Compound	Symmetry	System	observed	Theory	Remark	Result
InGa2AlSb4	R3m	+2% biaxial strain in the (11-20) plane	-	DFT (PBE)	-	lattice constant a 4.530 Å; c 44.71 Å; crystal density 4.893 g/cc; average nearest-neighbor distance 2.743 Å; d$_{min}$(Al–first shell) 2.735 Å; longest Al–X distance (X = first-shell neighbor) 2.764 Å
AlMoCoTi	F$\bar{4}$3m, #216	-	-	PET-OMat-S (machine-learned potential)	-	minimum optical phonon frequency ω$_{min}$ at the Γ point (imaginary modes negative) 108.0 cm-1
orthorhombic VReS3Te	Pmn2_1, #31	-	-	DFT (LDA)	-	calculated minimum direct band gap 0.706 eV
ordered Hf$_{0.5}$Zr$_{0.5}$O$_{2}$	P4/mmm, #123	-	-	r2SCAN+rVV10	-	calculated minimum direct band gap 3.919 eV
Mn2IrCo	C2/m	+2% biaxial strain in the (001) plane	-	DFT (PBEsol)	not the ground state	calculated band gap E$_{g}$ 0.0 eV
wurtzite BP	-	+3% uniaxial strain along [11-20]	-	DFT (PBE)	-	average lateral strain -0.268 %
Zr$_{8}$CaSr$_{7}$O$_{24}$	Pm$\bar{3}$m, #221	-	-	MACE-MPA-0 (machine-learned potential)	-	ΔE$_{f}$ -3.3 eV per atom
ordered ZnS$_{0.5}$Se$_{0.5}$	P3m1, #156	+1% biaxial strain in the (0001) plane	-	SevenNet-0 (machine-learned potential)	-	ΔE vs. the undeformed cell 1.629 meV/atom; direction-averaged in-plane stress σ$_{ip}$ (positive for tension) 1.178 GPa
Hf$_{4}$N$_{4}$Cl$_{3}$Br	-	nanosheet	-	PET-MAD-S 1.6 (machine-learned potential)	-	average in-plane Young's modulus Y$_{2D}$ 138.8 N/m
ScYN$_{2}$	P4/mmm, #123	-	-	SCAN	without LO-TO splitting	highest Γ-point phonon frequency 541 cm-1
SiC	P6$_{3}$/mmc, #194	-	-	SCAN	doubtful: it includes the strain energy of another functional's geometry	ΔE relative to P3m1 847.0 meV/atom
1T-TiSe$_{2}$	-	at 3 GPa	TiSe2 (CdI2 type, P-3m1) at ambient pressure: a = 3.54 Å; TiSe2 (hexagonal, P-3m1) at ambient pressure: density 5.26 g/cm³	r2SCAN+D3(BJ)	-	lattice constant a 3.492 Å; c 5.788 Å; crystal density 5.591 g/cc; average nearest-neighbor distance 2.527 Å
CdHgBr4	C2/m	on the lattice of CdHgCl4	-	PBE+D3(BJ)	-	average electron effective mass 0.23 m_0
NbAlCr$_{2}$S$_{6}$	R3, #146	-	-	LAK	doubtful: it includes the strain energy of another functional's geometry	ΔE$_{f}$ -1.0 eV per atom
cinnabar (HgS)	P3$_{2}$21, #154	-2.25% biaxial strain in the (10-10) plane, other dimensions held	-	PET-MAD-S 1.6+D3(BJ) (machine-learned potential)	-	minimum optical phonon frequency ω$_{min}$ at the Γ point (imaginary modes negative) 40.97 cm-1
ZrTi4V2N7	R3m	+2% biaxial strain in the (0001) plane	-	GFN1-xTB (tight binding)	-	average volume per atom 9 A^3/atom
SnHfO$_{4}$	P$\bar{4}$m2, #115	-	-	HSE06@PBE	-	calculated band gap E$_{g}$ 3.4 eV
MoW$_{3}$S$_{7}$Te	-	nanosheet, -2.4% biaxial strain in its plane	-	DFT (PBE)	-	calculated band gap E$_{g}$ 1.6 eV
Ru3ZrN4	C2/m	-	-	PET-MAD-S 1.6 (machine-learned potential)	without LO-TO splitting	highest Γ-point phonon frequency 634 cm-1
Bi$_{3}$Sb$_{3}$SeS$_{2}$Te$_{6}$	-	nanosheet, +1.6% biaxial strain in its plane	-	PBE+D3(BJ)	doubtful	electron affinity (EA) 4.4 eV
Cr$_{2}$CaPAs	I4mm, #107	-	-	DFT (PBEsol)	-	average volume per atom 16 A^3/atom
willemite-II Si3N4	I-43d	+1% biaxial strain in the (111) plane	Si3N4 (amorphous): electron mass 0.5 m_e (film, approximate value)	GFN1-xTB (tight binding)	-	average electron effective mass 0.70 m_0
SbBNAs	R3m, #160	-	-	PBE+D3(BJ)	-	ΔE$_{f}$ 0.1 eV per atom
Co5N8	F-43m	on the lattice of Co5O8	-	optB88-vdW	-	N(E) within ~0.4 eV of E$_{F}$ 0.641 states/eV per atom; spin polarization P close to the Fermi level 1.18 %; largest local magnetic moment (spin contribution) 0.172 μB
ZnCdHgTe$_{3}$	P3m1, #156	-	-	SevenNet-0+D3(BJ) (machine-learned potential)	-	bulk modulus B 42 GPa
CuGe2N3	Cmc21	-	-	DFT (PBE)	-	longest Cu–X distance (X = first-shell neighbor) 2.189 Å
ZrVSe$_{4}$	-	nanosheet	-	revPBE	-	vacuum work function 5.5 eV
NbHf$_{2}$	P$\bar{3}$m1, #164	-	-	DFT (PBE)	-	N(E) within ~0.2 eV of E$_{F}$ 0.991 states/eV per atom
WTe2	-	sheet	-	RPBE	-	electron affinity (EA) 3.6 eV
ordered Hf$_{0.5}$Zr$_{0.5}$Si$_{2}$	Pmma, #51	+1% biaxial strain in the (010) plane	-	DFT (PBE)	-	average volume per atom 17 A^3/atom
HfZr3N4	R-3m	-0.75% uniaxial strain along [0001]	-	DFT (PBEsol)	-	average lateral strain 0.224 %
SnO	Cmc2$_{1}$, #36	-	a = 5, b = 5.72, c = 11.12 Å (diffraction, on the paper's own axes); SnO (tP4, P4/nmm): density 6.45 g/cm³	rev-vdW-DF2	-	lattice constant a 4.600 Å; unit cell dimension b 5.157 Å; c 12.13 Å; crystal density 6.220 g/cc; average nearest-neighbor distance 2.162 Å; closest interatomic contact involving tin 2.162 Å